r²SCAN predicts that ZnPd$_{12}$Ni$_3$ (P4/mmm) has a plasma frequency ω$_p$ of 5.20 eV, an rms electron group velocity at E$_F$ of 3.55 ×10⁵ m/s, a product of electrical resistivity ρ and carrier mean free path λ of 8.70 ×10⁻¹⁶ Ω m², a lowest free-carrier plasma energy of 4.91 eV, a largest principal value of ω$_p$ of 5.34 eV and a ρλ along the most favorable axis of 7.99 ×10⁻¹⁶ Ω m².
r2SCAN+rVV10 predicts that InRb$_2$P (Amm2) has an effective mass of holes in the c direction of 0.46 m₀, a hole eff. mass (b direction) of 1.1 m₀ and a m$_h$* (∥ a) of 3.0 m₀.
r²SCAN gives Ga$_2$IrY$_8$ (C2/m) a bulk resistivity times mean free path along the axis where the product is largest of 49.3 ×10⁻¹⁶ Ω m².
r²SCAN gives AuPd$_8$Sb$_2$ (C2/m) a 4d-projected local density of states at the Fermi level per eV per palladium atom of 0.37, a 5d-projected local density of states at the Fermi level per eV per gold atom of 0.18, a 5s-projected local density of states at the Fermi level per eV per antimony atom of 0.16 and a 5p-projected local density of states at the Fermi level per eV per antimony atom of 0.46.
r2SCAN+rVV10 predicts that AuY$_4$Te$_3$ (Cmmm) has a position of the reflectivity dip of 410 nm and a dip reflectivity R$_{dip}$ of 26 %.
r²SCAN predicts that Zr$_2$HfSc$_3$N$_6$ (C2/m) has a shear elastic modulus of 177 GPa, a modulus of elasticity of 426 GPa, a transverse contraction ratio of 0.20, a crystallographic density D$_x$ of 6.90 g/cm3, a bulk modulus B of 239 GPa and an A^U of 0.02.
r²SCAN predicts that GaCuIrFe (F-43m) has a density of electronic states at ε$_F$ of 0.50 per eV per atom.
r²SCAN predicts that R-niobium pentoxide has an electron DOS mass m$_{de}$ of 0.83 m₀, a N$_c$ at room temperature of 1.9e+19 cm^-3, an energy separation to the next conduction band of 0.46 eV, an effective mass of holes of 2.4 m₀, a hole DOS mass m$_{dh}$ of 4.3 m₀ and a 300 K effective density of valence-band states N$_V$ of 2.2e+20 cm^-3.
r2SCAN+rVV10 gives Bi$_4$YLa$_2$Ca (P2/m) a total DOS at the Fermi energy calculated with SOC of 0.41 per eV per atom.
r²SCAN predicts that ScLi$_5$O$_4$ (P2/m) has an electron effective mass m$_e$* along the b direction of 0.62 m₀, a m$_e$* (9° from [10−1]) of 3.6 m₀ and a m$_e$* (11° from [101]) of 7.4 m₀.
r²SCAN gives Sr2PdAgIn4 (Amm2) a formation enthalpy of -0.56 eV/atom.
r2SCAN + SOC predicts that Sn$_2$BaCs$_2$Se$_4$ (C2/m) has a valence-band spin splitting Δ$_v$ of 0.00 meV, a valence-band spin-splitting coefficient α of 0.00 eV Å, a conduction-electron spin splitting of 0.00 meV and a conduction-band spin-splitting coefficient α of 0.00 eV Å.
r2SCAN+U predicts that ferrous pyrophosphate (P2$_1$/c) has an electron DOS mass m$_{de}$ of 5.1 m₀, a N$_c$ at room temperature of 2.9e+20 cm^-3, an energy offset of the next same-spin conduction band of 0.00 eV, a hole DOS mass m$_{dh}$ of 20 m₀, a 300 K effective density of valence-band states N$_V$ of 2.2e+21 cm^-3 and an energy separation to the next valence band of the same spin of 0.00 eV.
r²SCAN gives Al$_2$Co (Fd-3m) a number of electrons in occupied 3d states per Co atom of 8.1, an occupied Co 3d band centre relative to E$_F$ of -1.79 eV, a number of electrons in occupied 3p states per Al atom of 2.2 and an occupied Al 3p band centre relative to E$_F$ of -4.32 eV.
r2SCAN+U predicts that UInTlCl$_6$ (P-31c) has a 300 K effective density of valence-band states N$_V$ of 2.3e+19 cm^-3, an energy separation to the next valence band of the same spin of 0.00 eV and an energy offset to the valence-band maximum of the other spin channel of 0.52 eV.
r²SCAN predicts that BaF2 (P-62m) has a stiffness matrix element C$_{11}$ of 108 GPa, a stiffness matrix element C$_{12}$ of 54.9 GPa, a stiffness matrix element C$_{13}$ of 46.5 GPa, a stiffness matrix element C$_{33}$ of 106 GPa and a stiffness matrix element C$_{44}$ of 26.9 GPa.
r2SCAN+rVV10 predicts that Zn$_2$HgTl$_2$I$_6$ (P-1) has a mean energy of the filled zinc 3d states measured from the valence band edge of -6.41 eV, a number of electrons in occupied 5p states per I atom of 5.4 and a mean energy of the filled iodine 5p states measured from the valence band edge of -1.64 eV.
r²SCAN predicts that Ir$_2$RhNi (Pmm2) has a bulk resistivity times mean free path along the axis where the product is largest of 9.13 ×10⁻¹⁶ Ω m².
HSE gives GeSe$_2$O$_6$ (P2$_1$/c) a theoretical E$_g$ of 5.83 eV. Experimentally, GeSe2O6 (P21/c) has a band gap of 5.27 eV (powder, optical diffuse reflectance).
r2SCAN+rVV10 predicts that ScCdAgBr$_6$ (P-31c) has a theoretical minimum direct band gap of 2.77 eV.
r²SCAN gives Ga$_2$Cd$_3$HgY$_3$ (P-62m) a mean imaginary dielectric constant ε₂ due to interband transitions at wavelengths of 800 to 2500 nm of 27.
r²SCAN predicts that GaFeNd$_3$S$_7$ (P6$_3$) has an average QTAIM atomic volume of Nd of 18.8 Å³, an average QTAIM atomic volume of Fe of 10.8 Å³, an average QTAIM atomic volume of Ga of 11.6 Å³ and an average QTAIM atomic volume of S of 26.5 Å³.
r2SCAN+rVV10 gives Eu$_2$PbI$_6$ (R-3m) an atomic volume of 43.1 Å³ per atom.
r²SCAN gives In$_9$Ir$_4$Mg$_{11}$ (Cmmm) a shortest Mg–Ir distance of 2.68 angstrom, a shortest Ir–In distance of 2.85 angstrom and a shortest Mg–In distance of 2.94 angstrom.